First-principles data

Q: What does HSE06 give for In2GeS (space group I-42d)?
A: The volume is 27.9 Å³/atom.

Q: What does r2SCAN give for Ca3MoO6 (space group Cmc2_1)?
A: The volume is 15.5 Å³/atom.

Q: What does r2SCAN give for Fe4Pt5 (space group I4/mmm)?
A: The volume is 14.2 Å³/atom.

Task: estimate the r²SCAN+rVV10 result for ordered Sb2Se0.75S2.25 (space group P-1).
Answer: volume 25.4 Å³/atom

Q: What does r²SCAN+rVV10 give for Hf4ZrC5 (space group I4/m)?
A: The volume is 12.5 Å³/atom.

Task: estimate the r2SCAN result for Y4PtIn (space group F-43m).
Answer: volume 27.2 Å³/atom

Q: What does HSE06 give for NiHfF6 (space group Fm-3m)?
A: The volume is 16.1 Å³/atom.

Experimentally, K2Si4O9 (P63/m) has a volume of 12.00 Å³/atom (diffraction).
Task: estimate the r2SCAN result for wadeite-type potassium tetrasilicate.
Answer: volume 12.0 Å³/atom

Task: estimate the r2SCAN result for Hf2ZrN (space group Immm).
Answer: volume 17.7 Å³/atom

Task: estimate the r²SCAN+rVV10 result for CuInTeS (space group I2_12_12_1).
Answer: volume 25.1 Å³/atom

Task: estimate the r2SCAN result for β-niobium subcarbide.
Answer: volume 14.1 Å³/atom

Measurements on LaCu3Fe4O12 (Im-3) find a volume of 10.25 Å³/atom (300 K, diffraction).
Task: estimate the r2SCAN result for LaCu3Fe4O12 (space group Im-3).
Answer: volume 9.9 Å³/atom

Task: estimate the r²SCAN+U result for MnPa4O10 (space group I4/m).
Answer: volume 13.0 Å³/atom

Q: What does r2SCAN give for ordered Mg0.6Hg0.4Se (space group I-4m2)?
A: The volume is 27.6 Å³/atom.

Task: estimate the r2SCAN result for BaMg5Sn2 (space group P4/mmm).
Answer: volume 28.6 Å³/atom

When K2O (Fm-3m) is measured, the volume is 22.22 Å³/atom (diffraction).
Q: What does r2SCAN give for antifluorite potassium monoxide?
A: The volume is 21.5 Å³/atom.

Q: What does r²SCAN+rVV10 give for InSe2 (space group C2/m)?
A: The volume is 26.2 Å³/atom.

When Ba5Nb4O15 (P-3m1) is measured, the volume is 14.28 Å³/atom (298 K, diffraction).
Task: estimate the HSE06 result for hexagonal perovskite Ba5Nb4O15.
Answer: volume 14.3 Å³/atom

Task: estimate the r²SCAN+rVV10 result for Ba2ZnP2 (space group Ibam).
Answer: volume 28.2 Å³/atom

Task: estimate the r²SCAN+rVV10 result for BaCaHf2O6 (space group I4mm).
Answer: volume 14.1 Å³/atom

Q: What does r²SCAN+rVV10 give for ScMgIn (space group P6_3/mmc)?
A: The volume is 21.8 Å³/atom.

Q: What does r2SCAN give for Na2Mg2Si5O13 (space group C2/m)?
A: The volume is 11.8 Å³/atom.

As measured, NbSe2 (P-6m2) has a volume of 21.56 Å³/atom (diffraction).
Task: estimate the vdW-DF3-opt2 result for NbSe2 (space group P63mc).
Answer: volume 21.5 Å³/atom

Task: estimate the r2SCAN result for LaFeSi (space group P4/nmm).
Answer: volume 20.7 Å³/atom